DFT results

Task: estimate the r2SCAN meta-GGA result for KBeP (space group P6_3/mmc, hexagonal).
Answer: volume 21 Å³/atom

Task: estimate the r²SCAN+rVV10 result for Ti2ZrSe2Te4 (space group P3m1) (+1.6% biaxial strain in the (0001) plane).
Answer: volume 28 Å³/atom

Task: estimate the WC result for silver indium disulfide (AgInS2) (space group P3m1, trigonal).
Answer: volume 24 Å³/atom
Experimentally, AgInS2 (R-3m) has a volume of 19.76 Å³/atom (diffraction).

Q: What does rMS-RPBEl give for TaMn2Ga (space group P4/mmm, tetragonal) (+3.6% biaxial strain parallel to (001))?
A: The volume is 14 Å³/atom.

Task: estimate the rev-vdW-DF2 result for Pd2In3 (space group P63/mmc).
Answer: volume 22 Å³/atom

Task: estimate the GGA-PBEsol result for Cu2HgSiSeTe3 (space group Cc, monoclinic).
Answer: volume 26 Å³/atom

Q: What does SevenNet-l3i5 (machine-learned potential) give for MnNi2 (space group Immm, orthorhombic) (remark: not the ground state)?
A: The volume is 11 Å³/atom.

Task: estimate the vdW-DF2 result for Sr3Mg2Ag2Bi4 (space group P-3m1, trigonal) (+1.2% biaxial strain parallel to (0001)).
Answer: volume 35 Å³/atom

Q: What does GGA-PBEsol give for Sc4Pt2PdNi (space group R-3m) (at 8 GPa)?
A: The volume is 16 Å³/atom.

Task: estimate the PET-MAD-S 1.6 (machine-learned potential) result for ZrAuGa (space group P-6m2, hexagonal).
Answer: volume 19 Å³/atom

Q: What does PET-OMAD-S (machine-learned potential) give for CdMoN2 (space group P6_3mc, hexagonal)?
A: The volume is 12 Å³/atom.

Task: estimate the r²SCAN+rVV10 result for Mo2VReTe8 (space group Imm2) (+1% biaxial strain in the (010) plane).
Answer: volume 26 Å³/atom

Q: What does GGA-PBEsol give for InAl2GaAs2P2 (space group Cm)?
A: The volume is 23 Å³/atom.

Q: What does r²SCAN+D3(BJ) give for GaAl3P2Sb2 (space group Amm2, orthorhombic)?
A: The volume is 24 Å³/atom.

Task: estimate the PET-MAD-S 1.6 (machine-learned potential) result for CsCdTlP2 (space group C2/m, monoclinic).
Answer: volume 32 Å³/atom

Q: What does r2SCAN meta-GGA give for MgRuIn (space group Amm2, orthorhombic) (-1.2% biaxial strain parallel to (001))?
A: The volume is 17 Å³/atom.